Computed values

DFT-PBEsol run on Mg6TeS4Se (space group Cm) finished: computed band gap Eg = 2.77 eV
rev-vdW-DF2 run on orthorhombic KTlGeCl5Br (space group #44) finished: mean atomic volume = 26.8 Å^3/atom
DFT-PBEsol run on Ag2ZnSiSe2S2 (space group C2) finished: mh* (harmonic average over directions) = 0.820 m₀, ω_max(Γ) of the simulation cell = 472.0 cm^-1, mixing energy relative to Ag2ZnSiSe4 and Ag2ZnSiS4 in the I-4 structure = 5.016 meV/atom
DFT-HSE06 run on rhombohedral K3Cu3P2 (space group #166), under 1 GPa finished: lowest zone-center optical phonon frequency (negative if imaginary) = 83.97 cm^-1
r²SCAN+D3(BJ)-ATM+SOC run on tetragonal ScPd2Ag (space group #123) finished: mean atomic volume = 16.1 Å^3/atom
DFT-r2SCAN run on hexagonal ZnP2 (zinc diphosphide) (space group #194), cell parameters taken from HgP2 (remark: doubtful: it relaxed to a cell whose proportions differ from the given one's by over 8%) finished: lowest zone-center optical phonon frequency (negative if imaginary) = -33.26 cm^-1
DFT-PBEsol run on hexagonal NbW4VC6 (space group #187) (remark: without LO-TO splitting) finished: maximum zone-center phonon frequency (no LO-TO splitting) = 748 cm^-1
DFT-HSE06 run on tetragonal Cu2ScAlSe4 (space group #121), biaxially strained by +0.5% in the (001) plane finished: mean atomic volume = 23.3 Å^3/atom
DFT-HSE06 run on NbZn2Al (space group P4/mmm) finished: computed band gap Eg = 0.00 eV
DFT (LDA) run on rhombohedral PbBi2S4 (space group #166) finished: mean atomic volume = 24.8 Å^3/atom [experiment: PbBi2S4 (Pnma): volume 24.86 Å³/atom (diffraction)]
r²SCAN+D3(BJ) run on rhombohedral PtSSe (space group #166) finished: mean atomic volume = 20.2 Å^3/atom
DFT-r2SCAN run on tetragonal Ba2TiTaO6 (space group #123) finished: mean atomic volume = 13.3 Å^3/atom
DFT-r2SCAN run on Ca2AuGa3 (space group Cm) finished: electron-phonon mass enhancement parameter λ = 0.404, electronic MFP λe (T = 300 K) = 7.198 nm
r²SCAN+D3(BJ) run on scheelite-type scandium orthovanadate (space group #88), biaxially strained by -0.75% in the (001) plane finished: mean atomic volume = 10.2 Å^3/atom [experiment: unstrained ScVO4 (I41/amd): volume 11.72 Å³/atom (diffraction)]
DFT-HSE06 run on trigonal NiPtSn2 (space group #164) finished: DOS near EF (about ±0.2 eV) = 0.334 states/eV per atom, mean carrier speed at the Fermi energy = 10.97 10⁵ m/s, modulus of rigidity (Hill average) = 50.97 GPa, VRH Young's modulus = 135.7 GPa, elastic modulus C11 = 177.8 GPa, elastic modulus C12 = 118.5 GPa
DFT-HSE06 run on GaAl3P3Sb (space group Cm), -3% uniaxial strain along [010] finished: computed min. direct gap = 0.782 eV, elastic strain energy = 8.115 meV/atom, stress along the uniaxial loading direction (positive for tension) = -3.905 GPa